Calculated properties

GW (G0W0 from PBEsol) gives H₂HfTeO₆ (space group R3̄) a calculated band gap of 4.26 eV.

PET-OMat-S (machine-learned potential) predicts that ScIn₃B₂N₆ (space group Cm) has a V/N of 12.1 Å³/atom.

PBEsol gives FeCo₂Pd (space group P4/mmm) (in the unit cell of FeCo₂Ni) a mean nearest-neighbour (NN) spacing of 2.459 Å and a mean distance d_avg of the 12 nearest atoms from the Pd site of 2.465 Å.

r2SCAN+D3(BJ) gives LiBiF₄ (space group R3̄m) (remark: doubtful) a reciprocal of the direction-averaged inverse hole effective mass of 5.994 mₑ.

PBE+D3(BJ) predicts that In₃GaS₄ (space group P3m1) has a ΔH_f of -0.60 eV atom⁻¹.

PET-OMAD-S (machine-learned potential) gives NbBSi₂ (space group R3m) (under biaxial strain of +3% in the (0001) plane, other dimensions fixed) an E_strain of 21.58 meV/atom and an average in-plane stress (tensile positive) of 8.089 GPa.

PBEsol gives Ni (space group Fm-3m) a Debye temperature from elastic constants of 511.3 K. In the lab, it shows a Debye temperature of 375 K (fcc, mean value).

PBEsol predicts that Ge2ZrSiO6 (space group Amm2) has an effective mass of electrons of 0.47 mₑ.

PBE+D3(BJ) predicts that ZrTe₂ (zirconium(IV) telluride) (space group P3̄m1) (under biaxial strain of -1% in the (0001) plane) has a lattice constant a of 3.825 Å, a lattice parameter c of 6.544 Å, a density ρ of 6.938 g cm⁻³, a mean nearest-neighbour (NN) spacing of 2.875 Å, a shortest center-to-vertex distance in the Te coordination polyhedron of 2.875 Å and a longest Te bond length in the first coordination shell of 2.875 Å. Measurements on unstrained ZrTe2 (CdI2 type, P-3m1) find a = 3.95 Å. Measurements on unstrained ZrTe2 (P-3m1) find a density of 6.38 g/cm³.

AM05 predicts that RuNi2Si6 (space group P-3m1) (+3% shear strain between [11-20] and [1-100]) has a density of states within about 0.2 eV of the Fermi energy of 0.261 states/eV per atom.

SevenNet-l3i5 (machine-learned potential) predicts that Sc₃GaAl₄O₁₂ (space group R3) has a Voigt–Reuss–Hill shear modulus of 97.38 GPa, a Young's modulus E in the Hill approximation of 250.0 GPa, an elastic constant C11 of 361.7 GPa, an elastic constant C12 of 166.0 GPa, an elastic constant C13 of 105.7 GPa and an elastic constant C33 of 282.3 GPa.

PBEsol predicts that NbCr2 (space group P63/mmc) has a density of states within about 0.4 eV of the Fermi energy of 1.080 states/eV per atom.

MACE-MPA-0 (machine-learned potential) gives Ag₃In₃SnSb (space group Pmm2) (+2.4% strain along the [010] axis, no transverse cell relaxation) an E_strain of 2.244 meV/atom and a uniaxial stress (+ tensile, − compressive) of 1.137 GPa.

PBEsol predicts that CrNi3 (space group R-3m) (-3.6% biaxial strain in the (0001) plane) has a calculated band gap of 0.00 eV.

PBE gives Ag5Ti2F13 (space group C2/m) a V/N of 14.5 Å³/atom.

PBEsol predicts that BaHfSi₃O₉ (space group P6̄c2) (under biaxial strain of -0.8% in the (0001) plane) has a V/N of 14.0 Å³/atom. When unstrained BaHfSi3O9 (P-6c2) is measured, the volume is 14.20 Å³/atom (diffraction).

GLLB-SC predicts that Sn₂Ge₂SeTe₃ (space group Cm) has a reciprocal of the direction-averaged inverse hole effective mass of 0.283 mₑ.

PBE gives TaWTiN3 (space group Cm) (+0.5% uniaxial strain along [010]) an E_strain of 0.368 meV/atom and a uniaxial stress (+ tensile, − compressive) of 2.673 GPa.

PBE predicts that GaIn3N4 (space group Pm) has a density ρ of 6.531 g cm⁻³, a mean nearest-neighbour (NN) spacing of 2.075 Å, a lattice constant a of 5.658 Å, a b-axis lattice constant of 3.484 Å, a lattice parameter c of 6.065 Å and an angle between the a and c axes of the conventional cell of 90.07 degrees.

HSE06@PBE gives Cd2SiO4 (space group I4/mmm) (on the lattice of Mg2SiO4) a calculated band gap of 3.64 eV.

PBE predicts that Ba₂SrTi₃O₉ (space group P3m1) has a V/N of 13.1 Å³/atom.

PBE predicts that MgZn₇O₈ (space group Pm) (under biaxial strain of -0.8% in the (010) plane) has a reciprocal of the direction-averaged inverse hole effective mass of 0.563 mₑ, an E_strain of 1.025 meV/atom and an average in-plane stress (tensile positive) of -1.396 GPa.

PBEsol gives AgS4I (space group I41/a) a density ρ of 3.809 g cm⁻³, a mean nearest-neighbour (NN) spacing of 2.272 Å, a lattice constant a of 6.039 Å, a lattice parameter c of 17.36 Å and a mean distance d_avg of the 8 nearest atoms from the I site of 3.373 Å.

HSE06 predicts that BN (boron nitride) (space group Fmm2) has a calculated minimum direct band gap of 5.916 eV. Measurements on BN (hexagonal (layered), P63/mmc) find a smallest direct gap of 6.42 eV (film, 300 K, photocurrent excitation spectroscopy).

PBEsol gives Cd2Zn2S3Se (space group P3m1) (-1.5% biaxial strain in the (0001) plane) an ε_zz (z normal to the (0001) plane) of 1.145 %.

PBE gives RuP₂ (ruthenium diphosphide) (space group Pnnm) (in the unit cell of RuAs₂) a calculated minimum direct band gap of 0.731 eV.

SCC-DFTB (tight binding) predicts that BC8 carbon has a reciprocal of the direction-averaged inverse hole effective mass of 0.616 mₑ. Measurements on C (diamond, Fd-3m) find a hole mass of 1.1 m_e (300 K).

PBEsol predicts that cubic perovskite BaNbO₃ (space group Pm3̄m) (under biaxial strain of -3% in the (001) plane) has a V/N of 13.0 Å³/atom. Experiment gives unstrained BaNbO3 (Pm-3m) a volume of 13.18 Å³/atom (diffraction).

PBE gives SrPbTi₂O₆ (space group I4mm) (remark: doubtful) an effective mass of electrons of 0.73 mₑ.

PBE gives Li₇TaO₆ (space group R3) (+0.75% uniaxial strain parallel to [11̄00]) a reciprocal of the direction-averaged inverse hole effective mass of 1.157 mₑ.

LDA predicts that hexagonal close-packed elemental tin (at 1.5 gigapascals) has a density of states within about 0.2 eV of the Fermi energy of 0.518 states/eV per atom.

HSE06 gives TaFe2Al (space group Fm-3m) (on the lattice of CrFe2Al) a magnetic moment per atom of 0.00 μB per atom.